DFT results

C34H22N6O14Zn4 [P-1] by r2SCAN+rVV10 -> energy above the hull (EAH) 201 meV per atom, cohesion energy 5.27 eV atom⁻¹, density 2.13 g/cm³
In3TaZr4 [I4/mmm] by r²SCAN -> theoretical band gap including spin-orbit coupling 0.00 eV
UCr6P4 [Pmmn] by r²SCAN -> centroid of the occupied P 3p PDOS (EF = 0) -4.65 eV
RhNi2Mn [P4/mmm] by r²SCAN -> wavelength at the reflectance minimum 640 nm, reflectance at the local minimum of the reflection spectrum 56 %
CsRe3O6F10 [P-1] by r²SCAN -> K0 10 GPa
CsH (caesium hydride) [Cmcm] by r2SCAN+rVV10 -> ∂Eg/∂p -84.7 meV/GPa, theoretical dE_g/d ln V 1.00 eV, theoretical aV (lowest direct gap) -0.46 eV, bulk modulus of elasticity 11.9 GPa; vs expt.: CsH (6-coordinated): bulk modulus 8 GPa
Ga4Au3Ba2Sb [P-4m2] by r²SCAN -> theoretical band gap including spin-orbit coupling 0.00 eV
Na2CrSiO7C [P21/m] by r2SCAN+U shifted to the HSE06 gap -> theoretical absorption edge offset above Eg 0.12 eV, energy at which direct absorption first reaches 10 per micrometre 2.56 eV, direct absorption coefficient at 589 nm 0.00 per μm, limiting efficiency of a 0.5-micrometre-thick solar cell based on the direct absorption spectrum 11.5 %
Sn4La3Sr2 [P21/c] by r²SCAN -> La spin moment magnitude (with SOC) 0.11 Bohr magnetons, total spin magnetic moment with spin-orbit coupling 0.94 μB per formula unit
Ga2Pt2MgY [P-3m1] by r²SCAN -> L* (CIELAB colour) 77, redness (a*) 4, colour coordinate b* 18, C* (CIELAB color) 19
CsOsHBr6 [P-1] by r2SCAN+rVV10 -> average electron effective mass 7.00 m_e
ramsayite (Ti2Na2Si2O9) by r²SCAN -> absolute value of the nuclear quadrupole coupling constant of titanium 18.8 MHz, maximum titanium nuclear quadrupole resonance (NQR) frequency 3.94 MHz, Si-site Vzz -3.14 ×10²¹ V/m², Si-site field-gradient asymmetry parameter 0.30
Sr2Pt4SbAs3 [P-4m2] by r²SCAN -> ΔEf -0.8 eV atom⁻¹
Co3S8 [R-3] by r²SCAN -> cobalt 3d density of states at the Fermi energy per eV per cobalt atom 0.37, sulfur 3p density of states at the Fermi energy per eV per sulfur atom 0.096
Cu2CoSc5 [Pbam] by r²SCAN -> magnetic polarization J 0.007 T, Fermi-level spin polarization 5 %
Ba3RhC3N3 [P63/m] by r2SCAN shifted to the HSE06 gap -> long-wavelength refractive index 2.60, clamped-ion dielectric permittivity ε(∞) 6.78, optical constant n at 589 nm 4.09, birefringence in the long-wavelength limit 0.476, birefringence at 589 nm 1.535, energy at which direct absorption first reaches 1 per micrometre 1.86 eV
Nb2TaB6 [P6/mmm] by r²SCAN -> elastic stiffness constant C11 620 GPa, elastic stiffness constant C12 126 GPa, elastic stiffness constant C13 198 GPa, elastic stiffness constant C33 448 GPa, elastic stiffness constant C44 227 GPa
C5H11MnNO6 [Cc] by r2SCAN+U+rVV10 -> net magnetization 0.0 μ_B/atom
Sr2PdHfO6 [Fm-3m] by r²SCAN -> energy above the hull (EAH) 14 meV per atom, cohesion energy 5.74 eV atom⁻¹, density 7.16 g/cm³, heat of formation with spin-orbit effects included -2.634 eV atom⁻¹
TiMg [Cmme] by r²SCAN -> hyperbolic bandwidth 0.00 eV, average interband ε₂ between 800 and 2500 nm 42
HfCu2TeSe2 [C2/m] by r²SCAN -> ΔEf -0.8 eV atom⁻¹
Ba2Zr7O16 [R-3] by GW (G0W0@r2SCAN) -> theoretical direct gap Eg^dir 6.04 eV, quasi-particle pole strength at the valence band top 0.76, QP weight at the CBM 0.82, theoretical band gap including spin-orbit coupling 5.77 eV, theoretical smallest direct gap including spin–orbit coupling (SOC) 6.04 eV
C-type aluminium metaphosphate by r²SCAN -> ΔEf -2.5 eV atom⁻¹
otavite (cadmium(II) carbonate) by r²SCAN -> K0 106 GPa; vs expt.: bulk modulus 97 GPa (calcite structure, powder, 300 K, high-pressure energy-dispersive XRD)
Cu5P [C2/m] by r²SCAN -> 450 nm reflectance 58 %, 550 nm reflectance 65 %, 633 nm reflectance 68 %, 650 nm reflectance 68 %
PaIn2PbBr8 [P2/m] by r2SCAN+rVV10 -> atomic volume 38 Å^3/atom
FeMoBaP2 [I-4m2] by r²SCAN -> magnetic polarization J 0.29 T, Fermi-level spin polarization -40 %
TiCaSi2O7 [C2] by r2SCAN with spin–orbit coupling -> valence-band spin-splitting energy 0.00 meV, energy separation of the spin-split conduction bands 0.00 meV
LiSrCrF6 [P312] by r2SCAN+U -> conduction-band density-of-states effective mass 11 m_e, CB effective density of states at 300 K 8.9e+20 cm⁻³, energy of the next same-spin conduction band above the lowest conduction band 0.04 eV, exchange splitting between the conduction band minima of the two spin channels 0.86 eV, effective mass of holes 33 m_e, mdh* 20 m_e
InAgPdSr [R3m] by r²SCAN -> L* (CIELAB colour) 82, redness (a*) 0.00, colour coordinate b* 20, C* (CIELAB color) 20
YCaPS [R3m] by r²SCAN -> energy separation ΔE to the next valence band 0.00 eV
NbCuGa2 [P4/mmm] by r²SCAN -> N(EF) 0.20 per eV per atom